Simulation summary

tetragonal CdSc₂O₄ (P4̄2m, #111) / HSE06+BSE / index of refraction n at a wavelength of 589 nm accounting for electron-hole attraction: 1.993
cubic AlN (F4̄3m, #216) / G0W0+BSE / index of refraction n at a wavelength of 589 nm accounting for electron-hole attraction: 2.162; vs experiment: AlN (P63mc): refractive index 2.15 (at 413.3 nm)
CN (Pnnm), +0.5% uniaxial strain along [010] / HSE06+BSE / index of refraction n at a wavelength of 589 nm accounting for electron-hole attraction: 2.280; vs experiment: CN (Pbca): refractive index 1.462 (film, at 670 nm, 100 K, two-laser interferometry)
rhombohedral ordered Mg₀.₂₅Zn₀.₇₅S₀.₇₅Se₀.₂₅ (R3m, #160) / HSE06+BSE / index of refraction n at a wavelength of 589 nm accounting for electron-hole attraction: 2.587